Computed values

Within PET-OMat-S (machine-learned potential), Si4TiW in Amm2 is found to have a cell volume per atom of 14 Å³/atom. ZrCo6Ge6 in P6/mmm (+1.5% biaxial strain in the (0001) plane) was studied in PBE, where its cell volume per atom equals 14 Å³/atom. When unstrained ZrCo6Ge6 (P6/mmm) is measured, the volume is 13.32 Å³/atom (diffraction). Within PBEsol, ordered Hf0.5Zr0.5WCr in Imm2 is found to have a cell volume per atom of 16 Å³/atom. AgF6GeRb in P3m1 (+1.6% [0001] uniaxial strain) was studied in PBE, where its cell volume per atom equals 17 Å³/atom.